AuAgCaGeS2Se2 [#5] by PBEsol -> computed band gap 0.35 eV
Hg2Cu4Si2S4TeSe3 [#1] by PET-OMat-S (machine-learned potential) -> atomic volume 22.0 Å3/atom
LiNbO3-type TiMgO3 [#161], Sc_Ti defect, 1 out of 8 by PBEsol (remark: doubtful: the moment doesn't fit the electron count, so bands are partly filled on this k-mesh) -> total magnetic moment per cell 0.888 μ_B, maximum local spin moment 0.086 μ_B
Pb11GaS2Te10 [#1] by PBEsol -> length of lattice vector a 8.853 Å, lattice parameter b 8.943 Å, lattice parameter c 11.81 Å
Al3Pt2Sr2 [#12], (100) facet, thickness t = 14.6 Å by PBEsol -> mean density of states in a window of roughly ±0.2 eV centred on E_F 0.519 states/eV per atom
Ti3Pd5 [P4/mmm] by r2SCAN+rVV10 -> mean density of states in a window of roughly ±0.4 eV centred on E_F 0.699 states/eV per atom
MnPdSrGe2 [#119], (100) facet, thickness t = 8.5 Å by r²SCAN (remark: doubtful: it includes the strain energy of another functional's geometry) -> γ_surf 1.17 J m⁻²
cubic CaSiO3 perovskite [Pm-3m] by MACE-MPA-0 (machine-learned potential) -> atomic volume 9.4 Å3/atom [experiment: CaSiO3 (P-1): volume 13.23 Å³/atom (diffraction)]